rhombohedral ScIn₃Ga₂Al₂O₁₂ in No. 146 / PW91 (remark: doubtful: it includes the strain energy of another functional's geometry) / mixing enthalpy with respect to R3 In₂GaAlO₆ and R3 Sc₂GaAlO₆: 2.488 meV atom⁻¹
hexagonal Cu₃Sn in No. 194, substitutional indium impurity at the tin site, sublattice concentration 1/6 / PBEsol / electronic density of states near the Fermi level (within about 0.4 eV): 0.281 states/eV per atom
rhombohedral ZnSnBr₆ in No. 146 / PET-OMAD-S+D3(BJ) (machine-learned potential) / softest optical mode frequency at q = 0 (negative if unstable): 60.57 cm⁻¹
hexagonal Hf₃CN₂ in No. 182 / PBEsol / C33: 595.2 GPa / C44: 139.5 GPa / ν_H: 0.238 / polycrystalline longitudinal sound velocity: 6.052 km/s / transverse sound velocity v_t of the polycrystalline aggregate: 3.549 km/s / Debye temperature (elastic): 516.8 K
trigonal InGa₂SbAs₂(11-20) slab in No. 156, t_film = 10.7 Å / PBE / avg. NN distance r_NN: 2.537 Å / film thickness measured between the outermost atomic centers: 9.349 Å / minimum distance between any two atoms: 2.451 Å
monoclinic ordered Sb₂Se₁.₅Te₁.₅ in No. 6 / r2SCAN+D3(BJ) / conduction-band effective mass: 0.27 m₀
hexagonal LiGaGe(11-20) slab in No. 186, t_film = 6.3 Å / SCAN / work function: 4.58 eV
HfZrN2 in P-6m2, neutral Hf vacancy, 36-atom cell / PBEsol / electronic density of states near the Fermi level (within about 0.4 eV): 0.264 states/eV per atom
rhombohedral Cu₆Hg₃As₄S₁₂ in No. 146, neutral arsenic on the sulfur site (site 4 of 4), 25-atom supercell, referenced to the pure elements / r2SCAN (remark: doubtful: it includes the strain energy of another functional's geometry) / E_form: 0.97 eV
Ag4Br3Cl in Pm-3m, Zn substituting for Ag (next to 6 Br), 1 in 16 / PBE / a-axis length: 5.787 Å / doped-site bond distance d_avg, averaged over the 6 nearest neighbours: 2.753 Å / relative change in mean atomic volume: -0.079 %
monoclinic Pb₆S₅Se(100) slab in No. 12, t_film = 12.6 Å / PBEsol / avg. NN distance r_NN: 2.763 Å / film thickness measured between the outermost atomic centers: 10.55 Å / minimum distance between any two atoms: 2.728 Å
tetragonal RuFe₂Ni(110) slab in No. 123, t_film = 6.3 Å / PBEsol / magnetic moment per atom: 1.89 μ_B/atom
WMoSe4 in P-6m2 / r2SCAN+rVV10 / theoretical maximum gap around the Fermi energy: 0.877 eV / theoretical E_LUMO − E_HOMO: 0.877 eV [observed: Mo0.5W0.5Se2 (monolayer, P63/mmc): optical gap = 1.63 eV (monolayer, 12 K, photoluminescence)]
MgLa6Al in P4/mmm / PBEsol / electronic density of states near the Fermi level (within about 0.4 eV): 1.270 states/eV per atom
NiAs-type CrTe(11-20) slab, t_film = 6.1 Å / HSE06 (remark: doubtful: this k-mesh is coarse for a metal) / work function: 4.46 eV
NaCl-type InP(001) slab, t_film = 11.1 Å / PBE / electronic density of states near the Fermi level (within about 0.2 eV): 0.515 states/eV per atom
rhombohedral AuAgI₂(11-20) slab in No. 160, t_film = 4.6 Å / PBE0@PBE / E_vac − E_CBM: 2.68 eV
rhombohedral ScGa₂AlO₆ in No. 146, substitutional tin impurity at the aluminum site, sublattice concentration 1/4 / r2SCAN / substitution energy E_sub: 6.65 eV
trigonal Hf₂ZrCN₂(10-10) slab in No. 164, t_film = 5.6 Å / r2SCAN / work function: 3.88 eV
monoclinic NiNbO₄ in No. 13 / r2SCAN+rVV10 / maximum atom-resolved spin moment: 0.885 μ_B
SnGeSSe in R3m / PET-MAD-S 1.6 (machine-learned potential) (remark: doubtful: it relaxed to a cell whose proportions differ from the given one's by over 8%) / C44: 28.44 GPa / ν_H: 0.245 / polycrystalline longitudinal sound velocity: 3.100 km/s / transverse sound velocity v_t of the polycrystalline aggregate: 1.802 km/s / Debye temperature (elastic): 203.5 K
trigonal HfSeTe in No. 156, 2D form, 1L nanosheet / LDA / electronic density of states near the Fermi level (within about 0.2 eV): 0.291 states/eV per atom
hexagonal Zr₃Zn in No. 194 / PBEsol / electronic density of states near the Fermi level (within about 0.4 eV): 1.005 states/eV per atom / ΔE_mix vs. P63/mmc Zr and P63/mmc Zn: -111.1 meV atom⁻¹
hcp Zn(0001) slab, t_film = 14.8 Å / WC (remark: doubtful: it includes the strain energy of another functional's geometry) / surface formation energy: 0.52 J/m² [observed: surface energy = 0.575 J/m² (hcp, single crystal, (0001) face, cleavage)]
rhombohedral Mg₂AsCl(11-20) slab in No. 160, t_film = 4.4 Å / PET-MAD-S 1.6 (machine-learned potential) / surface formation energy: 0.34 J/m²
rhombohedral FeBr₃ in No. 148, 2D form, 2 monolayers / LDA / maximum atom-resolved spin moment: 3.655 μ_B
orthorhombic Mg₃NiC₄(010) slab in No. 71, t_film = 8.6 Å / PBEsol / ionization potential (IP): 3.93 eV
Pd2SiGe in Pmc21 / PBEsol / electronic density of states near the Fermi level (within about 0.2 eV): 0.245 states/eV per atom
MgAg2 in Immm / EAM (force field) (remark: doubtful: it relaxed to a cell whose proportions differ from the given one's by over 8%) / compression modulus: 74 GPa
monoclinic AgCu₆(001) slab in No. 12, t_film = 11.5 Å / r2SCAN / electronic density of states near the Fermi level (within about 0.2 eV): 0.265 states/eV per atom
NiO, (001) thin film, thickness ≈ 8 Å, Mg substituted for the outermost Ni / PBEsol / magnetic moment per atom: 0.46 μ_B/atom
cubic Nb₃Sn, neutral missing tin atom, supercell size: 32 atoms / PBEsol (remark: doubtful: the average over energy may be far from the value at the Fermi level itself, and can even change the other way) / electronic density of states near the Fermi level (within about 0.4 eV): 1.219 states/eV per atom